Calculated properties

crystal  space group  system  functional  remark  result  experiment
chalcopyrite zinc germanium phosphide  I-42d, #122  point defect Rh_{Ge}, sublattice concentration 1/10  HSE06  -  calculated largest energy gap near the Fermi level 0.603 eV; calculated energy gap between occupied and unoccupied states 0.190 eV; total spin magnetic moment of the cell 1 μB; maximum atom-resolved spin moment 0.367 μB  undoped ZnGeP2 (I-42d): band gap 2.05 eV (experimental pseudodirect gap quoted from Landolt-Börnstein)
rhombohedral RbAlSbH(11-20) slab  R3m, #160  4.4 Å thick film  MACE-MPA-0 (machine-learned potential)  -  surface energy σ 0.4 J m⁻²  -
Co2WSi2  I4/mmm  (100) surface, 3.5 Å film  r2SCAN+rVV10  -  DOS within ~0.2 eV of E_F 0.708 states/eV per atom; near-E_F spin polarization -5.57 %; maximum atom-resolved spin moment 1.394 μB  -
hexagonal titanium selenide (Ti3Se4)  P63/m, #176  point defect Rh_{Ti}, sublattice concentration 1/12  PET-OMat-S (machine-learned potential)  -  substitution energy 2.2 eV  -
monoclinic Mo4S5Se2Te  Pm, #6  -  HSE06+D3  -  mean layer spacing 6.516 Å  -
tetragonal Si7C  I-42m, #121  point defect V_{Si}^0 (site 1 of 3), 32-atom host supercell, Si-rich regime  LDA  doubtful: it includes the strain energy of another functional's geometry  formation energy 3.4 eV  -
hexagonal perovskite Ba5Nb4O15  -  point defect Sc_{Ba} (site 3 of 3), sublattice concentration 1/5  AM05  doubtful: it includes the strain energy of another functional's geometry  substitution energy 0.2 eV  -
2H-YCuO2  -  point defect Ni_{Cu}, sublattice concentration 1/8  AK13  -  calculated largest energy gap near the Fermi level 2.077 eV; calculated energy gap between occupied and unoccupied states 0.000 eV  undoped YCuO2 (phase not stated): optical gap 3.5 eV
hexagonal intermetallic Au4Ag7  P-6m2, #187  -  HSE06  -  DOS within ~0.4 eV of E_F 0.250 states/eV per atom  -
ZrCu2Ga  P63/mmc  -  HSE06  -  DOS within ~0.4 eV of E_F 0.316 states/eV per atom  -
orthorhombic WMoSeTe3  Pmm2, #25  point defect Sb_{Te} (site 1 of 3), sublattice concentration 1/12  r2SCAN+rVV10  -  unit-cell parameter a 3.486 Å; cell parameter along the b axis 13.79 Å; unit-cell parameter c 6.047 Å; average of the 3 shortest interatomic distances from the doping site 2.751 Å; ΔV/V (per-atom volumes) -1.011 %  -
orthorhombic ScGeSe3  Cmc21, #36  -  r2SCAN  doubtful: it includes the strain energy of another functional's geometry  heat of formation -1.0 eV/atom  -
hexagonal hafnium titanium nitride (HfTiN2)  P63/mmc, #194  point defect V_{Ti}^0, supercell size: 32 atoms  PBEsol  -  DOS within ~0.4 eV of E_F 0.218 states/eV per atom  -
orthorhombic intermetallic SrAl  Cmcm, #63  point defect V_{Sr}^0, 32-atom host supercell, Al-rich regime  optB88-vdW  doubtful: it includes the strain energy of another functional's geometry  formation energy 0.8 eV  -
rhombohedral intermetallic TaW2Mo2(0001) slab  R-3m, #166  13.7 Å thick film  HISS  doubtful: it includes the strain energy of another functional's geometry  surface energy σ 3.6 J m⁻²  -
rhombohedral Sn4P5N3  R3, #146  -  HSE06  -  calculated energy band gap 0.0 eV  -
ZrSn3Te8  P2/m  -  r2SCAN+D3(BJ)  doubtful: it includes the strain energy of another functional's geometry  heat of formation -0.3 eV/atom  -
Ag2CuSnTe4  I-42m  (100) surface, 6.1 Å film  HISS  -  DOS within ~0.2 eV of E_F 0.431 states/eV per atom  -
tetragonal platinum telluride (PtTe)  P42/mmc, #131  -  HISS+SOC  doubtful  calculated E_g (direct) 1.765 eV  -
cubic intermetallic RhPdCuAl  F-43m, #216  point defect V_{Rh}^0, supercell size: 32 atoms  r2SCAN+SOC  -  DOS within ~0.4 eV of E_F 0.298 states/eV per atom  -
MgNi2Al  P4/mmm  (110) surface, 6.1 Å film  r2SCAN  -  DOS within ~0.2 eV of E_F 0.597 states/eV per atom  -
CaH2PbO2Br2  Cm  -  PBEsol  -  CBM effective mass 0.51 mₑ  -
rhombohedral magnesium zinc oxide (Mg5Zn3O8)  R-3m, #166  point defect Cu_{Mg} (site 2 of 3), doped with 20% copper  r2SCAN+D3(BJ)-ATM  -  total spin magnetic moment of the cell 1 μB; maximum atom-resolved spin moment 0.666 μB  -
Co4PtNi  P6/mmm  -  HSE06  doubtful: it includes the strain energy of another functional's geometry  heat of formation -0.2 eV/atom  -
PbO2  -  (110) film, about 9 Å thick  PBEsol  -  VBM depth below vacuum 6.9 eV  -
tetragonal titanium molybdenum nitride (TiMoN)  I41md, #109  (110) face, 5.9 Å thick film  r2SCAN+rVV10  doubtful: it includes the strain energy of another functional's geometry  surface energy σ 3.1 J m⁻²  -
monoclinic La4N2O3(010) slab  C2/m, #12  3.7 Å thick film  r2SCAN+rVV10  -  surface energy σ 1.0 J m⁻²  -
tetragonal intermetallic MgHfZn(100) slab  P4/nmm, #129  9.6 Å thick film  optB88-vdW  doubtful: it includes the strain energy of another functional's geometry  surface energy σ 1.4 J m⁻²  -
trigonal rubidium magnesium iridium chloride (RbMgIrCl6)  P312, #149  -  HSE06  -  calculated largest energy gap near the Fermi level 3.822 eV; calculated energy gap between occupied and unoccupied states 3.822 eV  -
CsLaTeS  P1  -  r2SCAN  -  average volume per atom 38 Å^3/atom  -
cubic magnesium gallium nitride (Mg6Ga2N)  Fm-3m, #225  (111) face, 5.0 Å thick film  r2SCAN+D3(BJ)+SOC  doubtful  E_vac − E_F 4.0 eV  -
trigonal VSn4S5Se5  P3m1, #156  point defect v_{Sn}^0 (site 3 of 4), supercell size: 45 atoms  HSEsol  doubtful: the cells may differ in a second way, such as a distortion that only some of them made, so their differences needn't come from the stated change  maximum atom-resolved spin moment 1.860 μB  -